C10H8N2O2 (Pc): theory against experiment

Volume. Calculations give 8.96 Å³/atom with r2SCAN+rVV10. In the lab it is 9.66 Å³/atom (296 K, diffraction).